crystal & symmetry & system & method & remark & result & lab value \\
\hline
In₂Ga₄Al₆As₃P₉ & P1, #1 & - & PET-OMAD-S (machine-learned potential) & - & volume per atom 21.7 Å³ per atom & - \\
α-Ge₃N₄ & - & neutral N vacancy (V_N) (site 3 of 4), 28-atom supercell, Ge-rich conditions & r²SCAN & doubtful & formation enthalpy 2.78 eV & - \\
CoNiF₄ & Cmmm, #65 & - & GGA-PBE & - & a-axis length 6.662 Å; b-axis lattice constant 6.683 Å; c 3.179 Å; calculated density 4.543 g/cm³; ⟨dNN⟩ 2.026 Å; minimum nearest-neighbour distance 2.023 Å & - \\
ScCu2GaO4 & P-3m1 & - & GGA-PBE & - & a-axis length 3.134 Å; c 11.50 Å & - \\
SbBr₃ & C2/m, #12 & two-dimensional structure, 2 monolayers & PBE+D3 & - & E_vac − E_VBM 6.59 eV & - \\
3R-TaS₂ & - & - & rev-vdW-DF2 & - & formation energy from the elements -1.20 eV atom⁻¹ & TaS2 (P63/mmc): formation enthalpy -354 kJ/mol (powder, Kubaschewski's thermochemical tables) \\
HgSbS₃ & P1̄, #2 & two-dimensional structure, 1 ML & LDA & - & cleavage energy 0.26 J m⁻² & - \\
TiCrC2 & R-3m & neutral Ti-on-Cr antisite, 28-atom cell, from the pure elements & GGA-PBEsol & - & formation enthalpy -1.67 eV & - \\
Na₂AgSn(101̄0) surface & P6₃/mmc, #194 & d_slab = 8.4 Å & PET-OMAD-S (machine-learned potential) & - & surface energy σ 0.64 J m⁻² & - \\
AgCuIn₄ & I422, #97 & - & r²SCAN & - & density of electronic states g(E) within roughly 0.4 eV on either side of the Fermi level 0.356 states/eV per atom & - \\
Au4Ag & R-3m & - & GGA-PBEsol & - & formation energy from the elements -0.02 eV atom⁻¹ & - \\
CdI2-type NiO₂ & - & two-dimensional structure, 2 monolayers & LDA & - & cleavage energy 0.31 J m⁻² & - \\
delafossite AgInO2 & R-3m & - & GGA-PBEsol & - & computed Eg 0.26 eV & band gap 2.0 eV \\
In6Ga6TeS2Se9 & P31m & - & LDA & - & electron effective mass m* 0.07 m_0 & - \\
Hf₂ZrS₆ & C2/m, #12 & two-dimensional structure, 2 monolayers & HSE06@PBE & - & E_vac − E_VBM 6.87 eV & - \\
InGaSTe & Pmn21 & - & MACE-MPA-0+D3(BJ) (machine-learned potential) & - & volume per atom 25.2 Å³ per atom & - \\
ordered GaP₀.₈Sb₀.₂(100) surface & I4̄m2, #119 & d_slab = 3.9 Å & SevenNet-0 (machine-learned potential) & - & surface energy σ 0.47 J m⁻² & - \\
PbCdSSe(112̄0) surface & R3m, #160 & d_slab = 10.4 Å & GGA-PBEsol & - & E_vac − E_VBM 5.21 eV & - \\
Ge2Si5C & I-4 & neutral Ge-on-Si antisite (next to 1 C), 32-atom cell, from the pure elements & GGA-PBE & - & formation enthalpy 0.25 eV & - \\
BiSbSTe₂ & R3m, #160 & - & PET-OMAD-S+D3(BJ) (machine-learned potential) & - & volume per atom 27.8 Å³ per atom & - \\
Sb₂Se₂Te & - & neutral Se vacancy (V_Se) in a sheet, 35-atom simulation cell & LDA & - & E_vac − E_VBM 5.25 eV & - \\
Zr2GeSiO8 & I-4 & - & r²SCAN & - & volume per atom 10.2 Å³ per atom & - \\
zinc-blende CdSe & F-43m & (110) surface, 11.0 Å film & r2SCAN+D4 & - & computed Eg 1.59 eV & bulk CdSe (sphalerite, F-43m): band gap 1.7 eV (300 K, direct) \\
La₄N₂S₃(100) surface & Pnnm, #58 & d_slab = 13.6 Å & LDA & doubtful: the cells may differ in a second way, such as a distortion that only some of them made, so their differences needn't come from the stated change & electron affinity (EA) 2.79 eV & - \\
GeSSe & P3m1, #156 & two-dimensional structure, 1 ML & PBE+D3(BJ) & doubtful & E_vac − E_VBM 5.56 eV & - \\
zinc-blende HgTe & - & Se replacing Te (Se_Te), sublattice concentration 1/16 & GGA-PBEsol & - & energy of substitution -0.06 eV & - \\
Sb₂Te₃ & R3̄m, #166 & - & PBE+D3(BJ) & - & volume per atom 31.5 Å³ per atom & volume 31.24 Å³/atom (diffraction) \\
cubic CdF₂ & - & - & HSE06@PBE & - & computed Eg 5.09 eV & band gap 8.0 eV (approximate) \\
SnSi₂Ge₃ & Imm2, #44 & - & GGA-PBE & - & isotropic aggregate VS 3.207 km/s; Debye temperature (elastic) 362.9 K & - \\
ordered InSe₀.₅S₀.₅ & R3m, #160 & - & rVV10 & doubtful: it includes the strain energy of another functional's geometry & formation energy from the elements -0.52 eV atom⁻¹ & - \\
WC-type NbN & P-6m2 & (11-20) surface, 8.9 Å film & PET-MAD-S 1.6 (machine-learned potential) & - & surface energy σ 3.31 J m⁻² & - \\
Zr₃CN₂(101̄0) surface & P3̄m1, #164 & d_slab = 5.6 Å & GGA-PBEsol & - & workfunction 3.57 eV & - \\